LAK predicts that VTaCN (P-6m2) has a V/N of 12 Å³/atom.

r2SCAN+D4 predicts that In₄Ga₂P₃Bi₃ (Pmm2) has a V/N of 29 Å³/atom.

PBEsol predicts that rutile-type iridium oxide has a V/N of 11 Å³/atom. In the lab, IrO2 (P42/mnm) shows a volume of 10.68 Å³/atom (diffraction).

HSE06 predicts that Na₂HgSiS₄ (I4̄2m) (-3% uniaxial deformation along [110]) has a V/N of 24 Å³/atom.

MS-B86bl predicts that In₂B₅N₆P (R3m) has a V/N of 9 Å³/atom.

rVV10 gives oxalic acid (P2₁/c) (under 1 GPa) a V/N of 9 Å³/atom. In the lab, C2H2O4 (P21/c) at ambient pressure shows a volume of 9.57 Å³/atom (156 K, diffraction).

vdW-DF-C09 gives CaPb2Br6 (C2/m) a V/N of 32 Å³/atom.

HSE06 predicts that Mo₂RuIr₅Al₄ (I4/mmm) has a V/N of 14 Å³/atom.